r2SCAN predicts that TaNi2Si2 (#139) has a mean atomic volume of 13 Å3/atom.
PBE predicts that colquiriite LiCAF has a mean atomic volume of 12 Å3/atom. When it is measured, the volume is 11.57 Å³/atom (diffraction).
PBEsol gives LaPtCu (P63/mmc) a mean atomic volume of 21 Å3/atom.
r2SCAN+rVV10 gives fluorite-type cobalt(II) fluoride a mean atomic volume of 10 Å3/atom. In experiments on CoF2 (P42/mnm), the volume is 11.69 Å³/atom (diffraction).
PBE predicts that LiBaLaTe3 (Cmcm) has a mean atomic volume of 35 Å3/atom.
r2SCAN+rVV10 gives RbHfO2F (#51) a mean atomic volume of 15 Å3/atom.
r2SCANh gives MgSnN2 (R-3m) a mean atomic volume of 11 Å3/atom.
r2SCAN predicts that CsZnBrCl3 (#1) has a mean atomic volume of 36 Å3/atom.